{"compound": "KIF6", "space_group": "#166", "method": "HSE06", "remark": "doubtful: it includes the strain energy of another functional's geometry", "E_form [eV atom⁻¹]": -1.87}
{"compound": "Sn2Sc2Ba2O", "space_group": "#139", "method": "HSE06", "remark": "doubtful: it includes the strain energy of another functional's geometry", "E_form [eV atom⁻¹]": -1.45}
{"compound": "Rh7Tl", "space_group": "Fm-3m", "method": "v2-sregTM", "near-Fermi-level density of states (DOS, window half-width ≈ 0.2 eV) [states/eV per atom]": 1.123}
{"compound": "ScGeBiTe4", "system": "sheet, +0.5% biaxial strain in its plane", "method": "GW (G0W0 from PBEsol)", "remark": "doubtful: the step to a band edge, which was taken from another method's bands, may not hold here", "theoretical E_gap [eV]": 1.37}
{"compound": "Ir5Ni", "space_group": "P4/mmm", "system": "on the lattice of Ir5Pt", "method": "LDA", "near-Fermi-level density of states (DOS, window half-width ≈ 0.2 eV) [states/eV per atom]": 1.234}
{"compound": "Al4InYSc6N12", "space_group": "#8", "method": "PBEsol", "orientationally averaged effective hole mass (harmonic average) [m₀]": 1.913}
{"compound": "MnB2", "space_group": "P6/mmm", "system": "on the lattice of NbB2", "method": "WC", "total magnetic moment per atom [μ_B/atom]": 0.97, "experimental value": "unstrained MnB2 (AlB2 type, P6/mmm): saturation moment per atom 0.0633 μB"}
{"compound": "C8H6N2O2S4", "space_group": "#2", "system": "at 1.5 GPa", "method": "HISS", "effective mass of electrons [m₀]": 0.84}
{"compound": "InAlGa6As7Sb", "space_group": "#8", "system": "-1.5% uniaxial strain along [001], other dimensions held", "method": "PBEsol", "orientationally averaged effective hole mass (harmonic average) [m₀]": 0.093, "strain energy [meV/atom]": 2.147, "axial stress under uniaxial loading (tensile positive) [GPa]": -1.836}
{"compound": "MnZn", "space_group": "P4/mmm", "system": "on the lattice of MnAl", "method": "PBEsol", "total magnetic moment per atom [μ_B/atom]": 1.41}
{"compound": "Ag3PSe4", "space_group": "#31", "method": "PBEsol0", "theoretical smallest direct gap [eV]": 2.147}
{"compound": "Al3PtNi2", "space_group": "#156", "method": "HSE03", "average volume per atom [A^3/atom]": 13.5}
{"compound": "ZrPd3Si5", "space_group": "Imm2", "method": "r²SCAN", "density [g/cm^3]": 5.963, "mean nearest-neighbour distance [Å]": 2.502, "lattice constant a [Å]": 4.107, "cell parameter along the b axis [Å]": 12.48, "c lattice constant [Å]": 5.985, "average nearest-neighbor distance at the 10-coordinate Zr site [Å]": 2.831}
{"compound": "CuS2O7", "space_group": "#2", "system": "at 3 GPa", "method": "PBEsol", "remark": "doubtful: the gap is so narrow that the bands may be inverted", "effective mass of electrons [m₀]": 3.16}
{"compound": "TiCaSe3", "space_group": "#221", "method": "r2SCAN+rVV10", "E_form [eV atom⁻¹]": -1.33}
{"compound": "Be3Cd2Te5", "space_group": "#119", "method": "PBEsol", "remark": "without LO-TO splitting", "maximum zone-center phonon frequency (no LO-TO splitting) [1/cm]": 483}
{"compound": "Ni3Sr4P", "space_group": "#25", "method": "r²SCAN", "average volume per atom [A^3/atom]": 25.8}
{"compound": "ThCs2Cl6", "space_group": "#225", "method": "PBEsol", "average volume per atom [A^3/atom]": 33.8, "experimental value": "ThCs2Cl6 (P-3m1): volume 33.68 Å³/atom (diffraction)"}
{"compound": "InNiCoSb", "space_group": "#51", "system": "+3% biaxial strain in the (100) plane", "method": "r²SCAN", "theoretical E_gap [eV]": 0.00}
{"compound": "Zn2CdSnO4", "space_group": "#156", "method": "PBEsol", "E_form [eV atom⁻¹]": -1.18}
{"compound": "CoPd3Sn4", "space_group": "P-3m1", "method": "r2SCAN+rVV10", "theoretical E_gap [eV]": 0.00}
{"compound": "La2Ba2O5", "space_group": "#123", "method": "DSH", "theoretical smallest direct gap [eV]": 4.426}
{"compound": "Pd2Zr2La", "space_group": "#139", "method": "PET-OMat-S (machine-learned potential)", "lowest optical phonon frequency at Γ (imaginary shown as negative) [1/cm]": 84.21}
{"compound": "ZnBaNaSb", "space_group": "#216", "method": "PBEsol", "E_form [eV atom⁻¹]": -0.46}